Compound, Symmetry, Case, Method, Remark, Cell volume per atom [Å3/atom], lab value
CeNiAlSi3 (cerium nickel aluminum silicide), Cmcm, -, MACE-MPA-0 (machine-learned potential), -, 16.3, -
K4Cd4As2BiSb, I4mm, "(110) biaxial strain, ε = -2.4%", r2SCAN, -, 29.2, -
VSn3SSe7, P3m1, -, HSE06+D3(BJ), -, 23.0, -
C26H8F4N4S2, P2_1/c, at 0.5 GPa, HSE06+D3, -, 11.5, "C26H8F4N4S2 (P21/c) at ambient pressure: volume = 12.05 Å³/atom (298 K, diffraction)"
Cr4SbP7, P1, at 10 GPa, PBEsol, -, 12.5, -
V2NbGa2 intermetallic, P4/mbm, -, PBEsol, -, 14.6, -
InGaSSe, R3m, "(0001) biaxial strain, ε = +1.6%", CHGNet 0.3.0+D3(BJ) (machine-learned potential), -, 25.0, -
WCo4Pt intermetallic, F-43m, -, HSE06, doubtful, 12.9, -